Computed values

Q: What does r2SCAN meta-GGA give for CdCm6Si2S14 (space group No. 143)?
A: The computed VBM–CBM gap is 2.30 eV.

Task: estimate the HSE06 hybrid DFT result for K2PbTeO6 (space group No. 146).
Answer: computed VBM–CBM gap 3.11 eV

Q: What does HSE06 hybrid DFT give for RbCuIn2Br8 (space group No. 148)?
A: The computed VBM–CBM gap is 2.56 eV.

Task: estimate the HSE06 hybrid DFT result for C5H8LiNO4 (space group No. 1).
Answer: computed VBM–CBM gap 6.84 eV

Q: What does r2SCAN meta-GGA give for Ag4InGa4 (space group No. 137)?
A: The computed VBM–CBM gap is 0.00 eV.

Task: estimate the HSE06 hybrid DFT result for P4S3I2 (tetraphosphorus trisulfide diiodide) (space group No. 2).
Answer: computed VBM–CBM gap 2.89 eV

Q: What does r2SCAN meta-GGA give for La2Ni5Ga3 (space group Ibam)?
A: The computed VBM–CBM gap is 0.00 eV.

Task: estimate the HSE06 hybrid DFT result for FePdTeO6 (space group C2).
Answer: computed VBM–CBM gap 1.35 eV

Task: estimate the HSE06 hybrid DFT result for Mg2HfO4 (space group No. 227).
Answer: computed VBM–CBM gap 6.10 eV

Task: estimate the r2SCAN meta-GGA result for LiBiMo2O8 (space group No. 82).
Answer: computed VBM–CBM gap 2.77 eV

Q: What does HSE06 hybrid DFT give for CoTiF6 (space group No. 148)?
A: The computed VBM–CBM gap is 3.93 eV.

In experiments on NaNO2 (Imm2), the optical gap is 3.22 eV (77 K, optical absorption onset).
Task: estimate the HSE06 hybrid DFT result for NaNO2 (space group Imm2).
Answer: computed VBM–CBM gap 4.40 eV

Task: estimate the HSE06 hybrid DFT result for CoBiSb (space group No. 31).
Answer: computed VBM–CBM gap 0.00 eV

Q: What does HSE06 hybrid DFT give for Mg2CdZn2Se5 (space group Imm2)?
A: The computed VBM–CBM gap is 2.46 eV.

Q: What does HSE06 hybrid DFT give for Y2CuS4 (space group No. 11)?
A: The computed VBM–CBM gap is 0.00 eV.

Q: What does HSE06 hybrid DFT give for MgRu2O6 (space group No. 162)?
A: The computed VBM–CBM gap is 1.98 eV.